DFT results

| Crystal | Symmetry | System | Theory | Remark | Result | expt. |
|---|---|---|---|---|---|---|
| WMoSeTe$_{3}$ | P3m1 | -1.5% equibiaxial strain in (0001) | rev-vdW-DF2 | - | lowest optical phonon at the zone centre (negative if imaginary) 25.16 cm⁻¹ | - |
| SnGe$_{2}$SiO$_{8}$ | C2 | - | HSE06@PBE | - | calculated smallest direct gap 4.619 eV | - |
| LaBi$_{2}$FeO$_{6}$ | R3 | - | PBEsol | - | largest spin moment on one atom 3.923 μB | - |
| Fe$_{4}$Ni | C2/m | +3% equibiaxial strain in (100) | PBEsol | - | magnetic moment 2.2 μB/atom | unstrained Fe0.8Ni0.2 (alloy): saturation moment per atom = 2.22 μB |
| Mg2SnSiN4 | Ama2 | - | PBE | doubtful: it includes the strain energy of another functional's geometry | energy relative to the I-4 order 61.03 meV/atom | - |
| PbSiCSn | Pmm2 | - | PBE | - | density of states within about 0.2 eV of the Fermi level 0.266 states/eV per atom; mean Fermi velocity 8.869 10⁵ m/s | - |
| Ge$_{2}$Sc$_{2}$Te$_{5}$ | P$\bar{3}$m1 | ε_[1$\bar{1}$00] = +1%, uniaxial | LDA | - | volume 27 Å³/atom | - |
| KLaNb$_{2}$O$_{6}$ | P4/mmm | [001], [100] shear strain component = +3.6% | r²SCAN+SOC | - | density of states within about 0.2 eV of the Fermi level 0.288 states/eV per atom | - |
| Ge$_{2}$As$_{2}$Te$_{5}$ | P$\bar{3}$m1 | at a pressure of 2 GPa | rev-vdW-DF2 | - | volume 27 Å³/atom | - |
| Sc2GaAlO6 | Cm | +0.75% uniaxial strain along [100] | PBEsol | - | longest distance from Al to its first shell of neighbours 2.012 Å; mean transverse strain -0.212 % | - |
| GaGe$_{11}$ | Cm | - | PBEsol | - | volume 18 Å³/atom | - |
| IrSe2 | P-3m1 | +2.4% biaxial strain in the (0001) plane | SCAN | doubtful: it includes the strain energy of another functional's geometry | energy relative to the unstrained cell 16.41 meV/atom | - |
| 2H-WSSe | P6$_{3}$mc | -2% equibiaxial strain in (0001) | HSE06@PBE | - | calculated smallest direct gap 2.524 eV | WSSe (alloy, P63/mmc): optical gap = 1.77 eV (1 layer, micro-photoluminescence peak) |
| MgS | P63mc | -1.5% biaxial strain in the (11-20) plane | PBEsol | - | volume 22 Å³/atom | unstrained MgS (Fm-3m): volume = 17.61 Å³/atom (diffraction) |
| MgSnO$_{2}$ | P2$_{1}$/m | ε_[010] = +0.5%, uniaxial | r²SCAN0 | - | calculated band gap 3.5 eV | - |
| LiCuBr$_{2}$ | - | two-dimensional structure, ΔL/L$_{0}$ = +1% along the in-plane direction orthogonal to a shortest lattice vector, other dimensions clamped | PBE | - | mean distance to the nearest neighbour 2.522 Å; height between the outermost atoms 2.774 Å; shortest distance from Cu to its first shell of neighbours 2.522 Å; longest distance from Cu to its first shell of neighbours 2.526 Å | - |